Computed values

cubic O$_3$SrTi by r2SCAN → lattice constant a 3.907 Å [measured: a = 3.905 Å (perovskite, 298 K)]
L12 Pt$_3$Sc [Pm-3m] by r2SCAN+D3 → volume 15 Å³ per atom [measured: volume 15.50 Å³/atom (diffraction)]
Li2GeO3 [Cmc21], on the r2SCAN structure by r2SCAN with independent particles and G0W0's gap, at 589 nm → refractive index 1.63, birefringence 0.0257 [measured: refractive index 1.7 (at 589 nm)]
β-Bi$_2$Mo$_2$O$_9$ by PBE+D3 (remark: D3 may have made this false; the highest of several in any direction) → LO phonon at Γ 901 cm⁻¹